First-principles data

According to rev-vdW-DF2, AlB2-type niobium diboride [P6/mmm, #191] has a lattice constant a of 3.103 Å and a lattice constant c of 3.324 Å. Experiment gives NbB2 (P6/mmm) a = 3.086 Å (hexagonal).
At the PBE0 level, C40 chromium disilicide [P6₂22, #180] shows a lattice constant a of 4.346 Å and a lattice constant c of 6.276 Å. Measurements on it find a = 4.42 Å (γ hP9).
At the r2SCAN+D3 level, KTP-type rubidium titanyl phosphate shows a lattice constant a of 12.928 Å, a lattice constant b of 6.500 Å and a lattice constant c of 10.515 Å. Experimentally, RbTiO(PO4) (Pna21) has a = 12.995, b = 6.518, c = 10.582 Å (diffraction, on the paper's own axes).
At the vdW-DF-cx level, NaCl-type gadolinium nitride shows a lattice constant a of 4.939 Å. As measured, it has a = 4.99 Å (NaCl type).
According to r²SCAN, Ta4AlC3 [P63/mmc] has a lattice constant a of 3.089 Å and a lattice constant c of 24.614 Å. Experimentally, Ta4AlC3 (P63/mmc) has a = 3.09, c = 23.71 Å (β, 413 MAX phase).
According to r2SCANh, rutile lead dioxide has a lattice constant a of 4.959 Å and a lattice constant c of 3.382 Å. When PbO2 (P42/mnm) is measured, a = 4.94, c = 3.36 Å (rutile type).
At the PBE+U level, half-Heusler HfCoSb [F4̄3m, #216] shows a lattice constant a of 6.065 Å. When it is measured, a = 6.038 Å.
At the BEEF-vdW level, CaSnO3 [Pnma] shows a lattice constant a of 5.762 Å, a lattice constant b of 8.019 Å and a lattice constant c of 5.595 Å. Experimentally, CaSnO3 (Pnma) has a = 3.93 Å (perovskite, cubic or pseudocubic cell, on the paper's own axes).
According to BEEF-vdW, tetragonal CsPb2Br5 [I4/mcm] has a lattice constant a of 8.733 Å and a lattice constant c of 15.936 Å. Measurements on CsPb2Br5 (I4/mcm) find a = 8.493, c = 15.179 Å (layered tetragonal, single crystal, 300 K, single-crystal XRD).
At the PBE+D3 level, sigma-phase Ta₂Al shows a lattice constant a of 9.842 Å and a lattice constant c of 5.164 Å. When Ta2Al (P42/mnm) is measured, a = 9.828, c = 5.232 Å (Nb2Al type).
At the r2SCAN0 level, Cs₂W₃O₉(TeO₃) [P6₃, #173] shows a lattice constant a of 7.290 Å and a lattice constant c of 12.524 Å. Experiment gives it a = 7.328, c = 12.408 Å (296 K, diffraction).
According to AM05, wolframite indium tantalate has a lattice constant a of 4.839 Å, a lattice constant b of 5.813 Å, a lattice constant c of 5.166 Å and a cell angle β of 91.27 degrees. When it is measured, a = 4.826, b = 5.775, c = 5.155 Å (wolframite, powder XRD, on the paper's own axes).